Calculated properties

K3CdB5O10 (P21/c) was studied in HSE06 (remark: it relaxed far from the starting structure), where its atomic volume equals 14.6 Å³/atom. When it is measured, the volume is 13.75 Å³/atom (296 K, diffraction).

Ti3GeC2 (P63/mmc) was studied in r2SCAN0, where its atomic volume equals 12.0 Å³/atom.

tistarite (Ti2O3) was studied in vdW-DF2, where its atomic volume equals 11.0 Å³/atom. When Ti2O3 (R-3c) is measured, the volume is 10.53 Å³/atom (diffraction).

Within PBE, shandite-type Co3Sn2S2 is found to have an atomic volume of 15.8 Å³/atom. As measured, it has a volume of 15.54 Å³/atom (diffraction).

Within PBE, β-NaFeO2-type LiInS2 is found to have an atomic volume of 23.4 Å³/atom. As measured, LiInS2 (Pna21) has a volume of 22.43 Å³/atom (diffraction).

ThOTe (P4/nmm) was studied in PBE, where its atomic volume equals 22.0 Å³/atom. Experiment gives it a volume of 21.27 Å³/atom (100 K, diffraction).

spinel Sn3N4 (Fd-3m) was studied in rVV10, where its atomic volume equals 13.9 Å³/atom.

Within vdW-DF2, tetragonal Fe2B is found to have an atomic volume of 9.5 Å³/atom. When Fe2B (I4/mcm) is measured, the volume is 9.24 Å³/atom (diffraction).

NH6AsO4 (I-42d) was studied in LDA, where its atomic volume equals 8.9 Å³/atom. As measured, it has a volume of 9.53 Å³/atom (diffraction).

BaMgF4 (Cmc21) was studied in revPBE+D3, where its atomic volume equals 15.2 Å³/atom. When it is measured, the volume is 14.50 Å³/atom (200 K, diffraction).

K2NiF4-type Ba2ZrS4 was studied in HSE06+D3, where its atomic volume equals 26.7 Å³/atom.

Within r2SCAN, Heusler Ru2TiSn (Fm-3m) is found to have an atomic volume of 15.3 Å³/atom.

Within PBE+D3, Ba2B6O9(OH)4 (P21) is found to have an atomic volume of 10.0 Å³/atom. When Ba2B6O9(OH)4 (P21) is measured, the volume is 9.86 Å³/atom (296 K, diffraction).

spinel ZnCr2Se4 was studied in MS2, where its atomic volume equals 20.6 Å³/atom.

Within PBE0, BaHgSe2 (Pmc21) is found to have an atomic volume of 31.8 Å³/atom. When it is measured, the volume is 30.76 Å³/atom (153 K, diffraction).

B1 CdO was studied in HSE06+D3, where its atomic volume equals 12.7 Å³/atom. As measured, it has a volume of 12.94 Å³/atom (diffraction).

Within RPBE, Cs2CdGe3Se8 (P212121) (remark: it relaxed far from the starting structure) is found to have an atomic volume of 40.3 Å³/atom. When it is measured, the volume is 31.10 Å³/atom (293 K, diffraction).

LiIn (Fd-3m) was studied in r2SCAN, where its atomic volume equals 19.9 Å³/atom. In experiments on it, the volume is 19.53 Å³/atom (diffraction).

Within r2SCAN, Cr3B4 (Immm) is found to have an atomic volume of 8.2 Å³/atom. Experimentally, Cr3B4 (Immm) has a volume of 8.20 Å³/atom (diffraction).

Within HSEsol, NiPS3 (C2/m) is found to have an atomic volume of 19.0 Å³/atom.

Within PBE+D3, K2Si4O9 wadeite is found to have an atomic volume of 12.2 Å³/atom. Experimentally, it has a volume of 12.00 Å³/atom (diffraction).

Within r2SCAN+D3, Li3NiCoMnO6 (C2) is found to have an atomic volume of 8.2 Å³/atom.

Within PBE, Cr2GaC (P63/mmc) is found to have an atomic volume of 11.2 Å³/atom.

Within AFQMC, Mg2Si (Fm-3m) (on the r2SCAN structure) (remark: in a supercell of 12 atoms, carried to the infinite crystal by the RPA) is found to have an atomic volume of 21.1 Å³/atom. Experiment gives it a volume of 21.34 Å³/atom (diffraction).